First-principles data

Fe2Co2AlB4 [Immm] by r2SCAN -> total magnetic moment per atom 0.00 μ_B/atom
GaPt2SbS2 [P21] by HSE06 -> formation energy per atom -0.65 eV/atom
(211)-oriented gamma-copper iodide surface by r2SCAN+rVV10 -> surface energy per unit area 0.30 J m-2
As2Te2S [R-3m] by r2SCAN+rVV10 -> bulk modulus B 37 GPa
rutile germania by r2SCAN -> theoretical VBM–CBM gap 2.40 eV [expt.: band gap 4.6 eV (rutile, single crystal, spectroscopic ellipsometry)]
Nb7TaGa8Ba16O48 [I4mm] by r2SCAN -> bulk modulus B 166 GPa
zinc blende GeSi by a model fitted to full electron-phonon transport (PBEsol, on bands fitted to HSE06's, with spin-orbit coupling) -> highest direction-averaged hole power factor (PF), modeled by a fit to full matrix elements 44 μW/(cm K²)
VRhIn2Zn2O9 [C2221] by HSE06 -> total magnetic moment per atom 0.00 μ_B/atom
Nb4HfSc [P-3m1] by PBEsol -> formation energy per atom 0.08 eV/atom
HgBS [P-3m1] by r2SCAN+rVV10 -> theoretical VBM–CBM gap 0.00 eV
(10-10)-oriented OsRe2W3Ti2 surface [R-3m] by r2SCAN -> surface energy per unit area 3.56 J m-2
TaHf2ScO8 [Immm] by PBE0 -> total magnetic moment per atom 0.00 μ_B/atom
NbTiO4 [Pc] by r2SCAN+U -> bulk modulus B 194 GPa
Au4Be3 [I4/mmm] by r2SCAN -> resistivity ρ at 300 K 10.8 μΩ cm
Zn2Si2SbAs3 [C2] by perturbation theory (r2SCAN) -> ε_∞ (AMSET input) 12.1
Pd3Pb2Sb [P63/mmc], (21-30) surface by r2SCAN -> surface energy per unit area 0.83 J m-2